At the PET-OMAD-S (machine-learned potential) level, Rb3KMg2Pb2 (Pm) shows a volume of 42.1 Å³ per atom.
According to PBE0, LaNi2S4 (I4_1/a, No. 88) (in the ferromagnetic phase) has a volume of 19.4 Å³ per atom.
At the rVV10 level, Tl3Ga3Se4Te2 (Cm) shows a volume of 31.1 Å³ per atom.
According to GGA-PBEsol, CSi8Sn (R3m, No. 160) has a volume of 19.2 Å³ per atom.
At the GGA-PBEsol level, C4MoNb2Ta (P1, No. 1) (chemically ordered, P1) shows a volume of 10.8 Å³ per atom.
At the r²SCAN level, AlCZr3 (Pm-3m, No. 221) ((001) biaxial strain, ε = +0.5%) shows a volume of 18.6 Å³ per atom.
According to GGA-PBEsol, CoRu6 (R-3m, No. 166) has a volume of 13.0 Å³ per atom.
According to GGA-PBEsol, ordered CdS0.5Te0.5 (Pmc2_1, No. 26) has a volume of 29.2 Å³ per atom.
According to HSE06+D3, C3I3N3 (R-3c, No. 167) (pressure: 1.5 GPa) has a volume of 20.6 Å³ per atom.
According to r2SCAN+D3(BJ), Br4C6O6Ru2 (C2/m, No. 12) (pressure: 4 GPa) has a volume of 16.3 Å³ per atom.
According to r²SCAN, Ba2Cu3Se2Te2 (I4/mmm, No. 139) has a volume of 27.3 Å³ per atom.
According to r2SCAN+rVV10, C6H8Cl2N2Pd (P2/c, No. 13) has a volume of 11.2 Å³ per atom. Experimentally, it has a volume of 11.60 Å³/atom (296 K, diffraction).
According to GGA-PBEsol, Co4Rh5Zn (P4/mmm, No. 123) (uniaxially strained by +1% along [100]) has a volume of 12.3 Å³ per atom.
According to MACE-MPA-0 (machine-learned potential), cubic BaFeO3 (uniaxially strained by +2.4% along [001]) has a volume of 13.2 Å³ per atom. When unstrained BaFeO3 (R3m) is measured, the volume is 13.08 Å³/atom (293 K, diffraction).
According to r²SCAN, Ga2NiTa (P4/mmm, No. 123) has a volume of 14.2 Å³ per atom.
At the rVV10 level, B2H12N2Si2 (P2_1/c, No. 14) shows a volume of 9.2 Å³ per atom.
At the GGA-PBEsol level, ordered Ba0.75Sr0.25NiO2 (Imm2, No. 44) (uniaxially strained by -1% along [001]) shows a volume of 15.0 Å³ per atom.
According to r²SCAN, Co6Nb6Ta (R-3m, No. 166) has a volume of 14.1 Å³ per atom.
At the rev-vdW-DF2 level, F4INO (I4cm, No. 108) (pressure: 1 GPa) shows a volume of 15.5 Å³ per atom.
At the PET-OMat-S (machine-learned potential) level, Co4Fe4MnNi (P4mm, No. 99) shows a volume of 11.1 Å³ per atom.
According to r2SCAN+rVV10, Co5Pt6 (Immm, No. 71) has a volume of 13.9 Å³ per atom.
According to r²SCAN, ordered Zr0.5Ti0.5PdSi2 (Pm, No. 6) ((001) biaxial strain, ε = -0.75%) has a volume of 15.6 Å³ per atom.
At the r²SCAN level, body-centered tetragonal In shows a volume of 26.3 Å³ per atom. Experimentally, In (I4/mmm) has a volume of 26.14 Å³/atom (diffraction).
According to r²SCAN, hcp Cu (P63/mmc) has a volume of 11.5 Å³ per atom. When Cu (Fm-3m) is measured, the volume is 11.83 Å³/atom (diffraction).